Simulation summary

crystal & space group & system & expt. & theory & remark & result \\
\hline
cubic carbon & No. 227 & +1% (001) biaxial strain & unstrained C (diamond, Fd-3m): thermal conductivity = 2000 W/(m K) (293 K), thermal conductivity = 2000 W/(m K) & PET-OMAD-S+D3(BJ) (machine-learned potential) & - & lattice thermal conductivity at 300 K, averaged over x, y and z 1948 W/m-K; in-plane (⊥ c) lattice thermal conductivity at 300 K 1960 W/m-K; lattice thermal conductivity parallel to c (300 K) 1925 W/m-K; mean κ$_{lat}$ of the monoisotopic crystal at T = 300 K 2620 W/m-K \\
zinc-blende ZnSe & - & -1.5% (001) biaxial strain & unstrained ZnSe (F-43m): thermal conductivity = 17.68 W/(m K) (295 K, photopyroelectric diffusivity and effusivity), thermal conductivity = 18 W/(m K) (polycrystal, CVD), thermal conductivity = 19 W/(m K) (300 K) & PET-MAD-S 1.6 (machine-learned potential) & - & lattice thermal conductivity at 300 K, averaged over x, y and z 22.47 W/m-K; in-plane (⊥ c) lattice thermal conductivity at 300 K 21.93 W/m-K; lattice thermal conductivity parallel to c (300 K) 23.55 W/m-K; mean κ$_{lat}$ of the monoisotopic crystal at T = 300 K 23.88 W/m-K \\
rhombohedral MgZnO$_{2}$ & No. 166 & -1.5% (11-20) biaxial strain & - & DFT-PBEsol & doubtful & lattice thermal conductivity at 300 K, averaged over x, y and z 12.44 W/m-K; lattice thermal conductivity parallel to c (300 K) 10.44 W/m-K; mean κ$_{lat}$ of the monoisotopic crystal at T = 300 K 12.81 W/m-K \\
2H-aluminum nitride & - & - & thermal conductivity = 250 W/(m K) (ceramic), thermal conductivity = 170 W/(m K) (packaging material) & PET-OMAD-S (machine-learned potential) & - & lattice thermal conductivity at 300 K, averaged over x, y and z 298.2 W/m-K; in-plane (⊥ c) lattice thermal conductivity at 300 K 310.8 W/m-K; lattice thermal conductivity parallel to c (300 K) 273.1 W/m-K; mean κ$_{lat}$ of the monoisotopic crystal at T = 300 K 298.6 W/m-K \\
trigonal TiSiC$_{2}$ & No. 156 & ε_[0001] = -1%, uniaxial & - & PET-OMAD-S (machine-learned potential) & - & lattice thermal conductivity at 300 K, averaged over x, y and z 73.72 W/m-K; in-plane (⊥ c) lattice thermal conductivity at 300 K 87.38 W/m-K; lattice thermal conductivity parallel to c (300 K) 46.42 W/m-K; mean κ$_{lat}$ of the monoisotopic crystal at T = 300 K 78.46 W/m-K \\
c-boron arsenide & - & - & thermal conductivity = 11.4 W/(cm K), or 1140 W/(m K) (zincblende) & DFT-PBEsol & - & lattice thermal conductivity at 300 K, averaged over x, y and z 1228 W/m-K; mean κ$_{lat}$ of the monoisotopic crystal at T = 300 K 1412 W/m-K \\
Ga3BP4 & P-43m & - & - & PET-MAD-S 1.6 (machine-learned potential) & doubtful & lattice thermal conductivity at 300 K, averaged over x, y and z 49.04 W/m-K; mean κ$_{lat}$ of the monoisotopic crystal at T = 300 K 51.93 W/m-K \\
rock-salt strontium sulfide & No. 225 & - & - & DFT-PBEsol & - & lattice thermal conductivity at 300 K, averaged over x, y and z 12.73 W/m-K; mean κ$_{lat}$ of the monoisotopic crystal at T = 300 K 12.84 W/m-K \\
β-cristobalite SiO2 & I-42d & at 8 GPa & SiO2 (P3121) at ambient pressure: thermal conductivity = 6.4 W/(m K) (in the basal plane, 295 K, beam-offset square-pulsed source thermoreflectance); SiO2 (amorphous, fused quartz glass) at ambient pressure: thermal conductivity = 1.4 W/(m K); SiO2 (quartz, P3121) at ambient pressure: thermal conductivity = 0.104 W/(cm K) (single crystal, along c, 300 K, recommended values, high purity) & PET-OMat-S (machine-learned potential) & - & lattice thermal conductivity at 300 K, averaged over x, y and z 36.38 W/m-K; in-plane (⊥ c) lattice thermal conductivity at 300 K 37.59 W/m-K; lattice thermal conductivity parallel to c (300 K) 33.98 W/m-K; mean κ$_{lat}$ of the monoisotopic crystal at T = 300 K 36.59 W/m-K \\
zinc-blende aluminum arsenide & - & - & thermal conductivity = 84 W/(m K) (sphalerite, 300 K) & PET-OMat-S (machine-learned potential) & - & lattice thermal conductivity at 300 K, averaged over x, y and z 72.50 W/m-K; mean κ$_{lat}$ of the monoisotopic crystal at T = 300 K 72.50 W/m-K \\
tetragonal SiS2 & I-42d & - & - & PET-OMat-S (machine-learned potential) & - & lattice thermal conductivity at 300 K, averaged over x, y and z 11.86 W/m-K; in-plane (⊥ c) lattice thermal conductivity at 300 K 11.12 W/m-K; lattice thermal conductivity parallel to c (300 K) 13.36 W/m-K; mean κ$_{lat}$ of the monoisotopic crystal at T = 300 K 12.03 W/m-K \\
c-boron nitride & - & - & thermal conductivity = 740 W/(m K) (zinc blende, 300 K, highest experimentally achieved) & DFT-PBEsol & - & lattice thermal conductivity at 300 K, averaged over x, y and z 887.9 W/m-K; mean κ$_{lat}$ of the monoisotopic crystal at T = 300 K 1866 W/m-K \\
antifluorite lithium telluride & No. 225 & ε_[111] = +1.2%, uniaxial & - & PET-OMAD-S+D3(BJ) (machine-learned potential) & - & lattice thermal conductivity at 300 K, averaged over x, y and z 9.471 W/m-K; in-plane (⊥ c) lattice thermal conductivity at 300 K 9.236 W/m-K; lattice thermal conductivity parallel to c (300 K) 9.942 W/m-K; mean κ$_{lat}$ of the monoisotopic crystal at T = 300 K 10.19 W/m-K \\
trigonal AlBNP & No. 156 & P = 2 GPa & - & PET-OMat-S+D3(BJ) (machine-learned potential) & - & lattice thermal conductivity at 300 K, averaged over x, y and z 196.2 W/m-K; in-plane (⊥ c) lattice thermal conductivity at 300 K 231.7 W/m-K; lattice thermal conductivity parallel to c (300 K) 125.1 W/m-K; mean κ$_{lat}$ of the monoisotopic crystal at T = 300 K 200.8 W/m-K \\
hexagonal lithium niobite & No. 194 & -0.75% (0001) biaxial strain & - & PET-MAD-S 1.6 (machine-learned potential) & - & lattice thermal conductivity at 300 K, averaged over x, y and z 15.48 W/m-K; in-plane (⊥ c) lattice thermal conductivity at 300 K 20.84 W/m-K; lattice thermal conductivity parallel to c (300 K) 4.753 W/m-K; mean κ$_{lat}$ of the monoisotopic crystal at T = 300 K 15.63 W/m-K \\
O3-NaRhO2 & R-3m & - & - & PET-OMat-S (machine-learned potential) & - & lattice thermal conductivity at 300 K, averaged over x, y and z 30.76 W/m-K; in-plane (⊥ c) lattice thermal conductivity at 300 K 42.64 W/m-K; lattice thermal conductivity parallel to c (300 K) 6.984 W/m-K; mean κ$_{lat}$ of the monoisotopic crystal at T = 300 K 30.79 W/m-K \\